- rhodium gallium germanide Rh<sub>4</sub>Ga<sub>3</sub>Ge (No. 146): GGA-PBEsol volume 13.9 Å³ per atom
- alpha-AgGaO2 (R-3m), +1.6% uniaxial strain along [0001]: HSE (remark: doubtful) hole mass (harmonic mean over directions) 0.697 m_e
- yttrium phosphide Y<sub>2</sub>P (No. 129): PET-MAD-S 1.6 (machine-learned potential) bulk modulus 70 GPa
- silver palladium tin antimonide Ag<sub>6</sub>Pd<sub>2</sub>Sn<sub>3</sub>Sb (No. 25): DFT-LDA calculated band gap 0.00 eV
- CaHgGe (Pnma): SCAN (remark: doubtful: it includes the strain energy of another functional's geometry) formation energy -0.57 eV per atom
- barium iridium oxide Ba<sub>3</sub>IrO<sub>6</sub> (No. 12): r²SCAN volume 16.9 Å³ per atom
- KHBr<sub>2</sub> (No. 166): GGA-PBEsol bulk modulus 10 GPa
- sodium manganese oxide NaMn<sub>3</sub>O<sub>6</sub> (No. 12): PBEsol+U+SOC net magnetic moment 1.00 μB per atom
- MgHf5 (P-62m): GGA-PBEsol formation energy 0.07 eV per atom
- ordered In<sub>0.5</sub>Ga<sub>0.25</sub>Al<sub>0.25</sub>P (No. 160): GGA-PBEsol mean electron effective mass 0.11 electron masses
- RuPdGe2Si2 (R-3m): LDA (VWN) density of states within about 0.2 eV of the Fermi level 0.438 states/eV per atom
- vanadium niobium oxide VNbO<sub>4</sub> (No. 115): WC (remark: doubtful: it includes the strain energy of another functional's geometry) formation energy -2.54 eV per atom
- tantalum chromium tungsten nitride Ta<sub>2</sub>CrWN<sub>2</sub> (No. 11): MS-PBEl density of states within about 0.4 eV of the Fermi level 0.298 states/eV per atom
- silver indium antimonide AgIn<sub>3</sub>Sb<sub>3</sub> (No. 107): mBEEF calculated band gap 0.00 eV
- C<sub>13</sub>H<sub>10</sub>N<sub>4</sub>O<sub>5</sub> (No. 5), pressure: 2 GPa: r²SCAN+D3(BJ) (remark: doubtful) mean electron effective mass 2.81 electron masses
- In4NP2Sb (P3m1), P3m1 order with 20% unlike pairs: GGA-PBEsol volume 24.7 Å³ per atom
- rubidium silver bromide Rb<sub>2</sub>AgBr<sub>7</sub> (No. 139): PET-MAD-S 1.6 (machine-learned potential) volume 35.9 Å³ per atom
- ordered Mg<sub>0.25</sub>Hg<sub>0.75</sub>S (No. 160), biaxially strained by +2.4% in the (0001) plane: GW (G₀W₀@r²SCAN) calculated band gap 0.66 eV
- delafossite silver aluminate (No. 166), +0.75% [11-20] uniaxial strain: HSE calculated smallest direct gap 4.188 eV, median energy of the optical transitions 6.889 eV, energy relative to the unstrained cell 0.556 meV/atom, uniaxial stress, positive in tension 2.052 GPa
- scandium indium nitride Sc<sub>4</sub>In<sub>3</sub>N<sub>7</sub> (No. 139), pressure: 6 GPa: GGA-PBEsol volume 11.5 Å³ per atom
- PdP<sub>2</sub>F<sub>12</sub> (No. 2): r²SCAN+rVV10 (remark: doubtful) mean electron effective mass 6.16 electron masses
- zinc nickel selenide Zn<sub>5</sub>NiSe<sub>8</sub> (No. 216): MACE-MPA-0 (machine-learned potential) lowest optical phonon at the zone centre (negative if imaginary) 40.19 cm⁻¹
- TiPtNi2Si4 (Pm): PET-OMat-S (machine-learned potential) bulk modulus 148 GPa
- Ni-Ag-In compound Ni<sub>2</sub>Ag<sub>6</sub>In (No. 71): SOGGA density of states within about 0.2 eV of the Fermi level 0.399 states/eV per atom
- NbSn2PtSe8 (P2/m), on the lattice of NbSn2PtS8: r²SCAN+D3(BJ) mean distance to the nearest neighbour 2.547 Å, mean distance from the Se site to its 3 nearest neighbours 2.595 Å
- La<sub>4</sub>GeP<sub>2</sub>Se (No. 65): r²SCAN volume 28.9 Å³ per atom
- niobium telluride Nb<sub>5</sub>Te<sub>2</sub> (No. 139), biaxially strained by +2% in the (001) plane: r²SCAN density of states within about 0.2 eV of the Fermi level 0.806 states/eV per atom
- Fe-Cu-Ga compound FeCu<sub>2</sub>Ga (No. 123): PET-OMat-S (machine-learned potential) lowest optical phonon at the zone centre (negative if imaginary) 151.5 cm⁻¹
- CH7F5N6O2S (P-1), at 1 GPa: rVV10 lowest optical phonon at the zone centre (negative if imaginary) 46.99 cm⁻¹
- Ba7As3N2 (I4/mmm): r²SCAN formation energy -1.04 eV per atom
- manganese(II) oxide (No. 186), constrained to the CdO lattice: HSE calculated band gap 0.69 eV [lab value: unstrained MnO (Fm-3m): band gap 3.6 eV]
- Sn-Pd-Cu compound SnPd<sub>2</sub>Cu (No. 123): GGA-PBEsol density of states within about 0.2 eV of the Fermi level 0.386 states/eV per atom, mean Fermi velocity 7.008 10⁵ m/s, shear modulus (Hill average) 53.76 GPa, Young's modulus (Hill average) 145.6 GPa, elastic constant C11 214.8 GPa, elastic constant C12 134.5 GPa